Relaxed structures from a DFT study of 2H-MoS2 (P63/mmc) with Cl on 6.25% of the S sites (2.3×10²¹ cm⁻³); bulk layered crystal, periodic array of neutral dopants, at the undoped r2SCAN+rVV10 lattice

They can include metastable forms, forms that only their symmetry keeps from distorting, and reference structures, such as a clean host or a free molecule. Many lattices were held, and may come from another functional.

A doped cell (1 Cl, 8 Mo and 15 S atoms, net moment 1 μB), relaxed in r2SCAN+rVV10 on the undoped crystal's lattice:
24
Lattice="3.1732 -5.4962 0 -3.1732 -5.4962 0 0 0 -12.4361" pbc="T T T"
S 0.001 -7.329 -10.896
S -1.588 -4.58 -10.896
S 1.588 -4.58 -10.896
S 0 -1.832 -10.896
Mo -0.001 -9.16 -9.336
Mo -1.587 -6.412 -9.338
Mo 1.588 -6.413 -9.339
Mo 0 -3.664 -9.338
S 0.001 -7.325 -7.781
S -1.586 -4.58 -7.78
S 1.584 -4.582 -7.781
S 0.001 -1.832 -7.777
Cl -0.123 -9.089 -4.859
S 1.591 -6.415 -4.656
S -1.604 -6.378 -4.646
S -0.039 -3.666 -4.646
Mo -0.009 -7.32 -3.12
Mo 1.575 -4.576 -3.12
Mo 0.003 -1.834 -3.1
Mo -1.54 -4.607 -3.022
S 0.009 -9.165 -1.576
S 1.576 -6.406 -1.561
S -1.559 -6.443 -1.517
S 0.041 -3.673 -1.517

A doped cell (Mo8S15Cl), relaxed in r2SCAN+rVV10 on the undoped crystal's lattice:
{"group": "P3m1", "cell": {"a": 6.346, "c": 12.436}, "sites": [["Cl", "1b", "1/3", "2/3", 0.3862], ["Mo", "1a", 0, 0, 0.2492], ["Mo", "1b", "1/3", "2/3", 0.7501], ["Mo", "3d", 0.3332, 0.1666, 0.7502], ["Mo", "3d", 0.5034, 0.0069, 0.2495], ["S", "1a", 0, 0, 0.6248], ["S", "1a", 0, 0, 0.8756], ["S", "1b", "1/3", "2/3", 0.1274], ["S", "3d", 0.0002, 0.5001, 0.8755], ["S", "3d", 0.3326, 0.1663, 0.3749], ["S", "3d", 0.3359, 0.168, 0.1237], ["S", "3d", 0.5001, 0.0002, 0.6248]]}
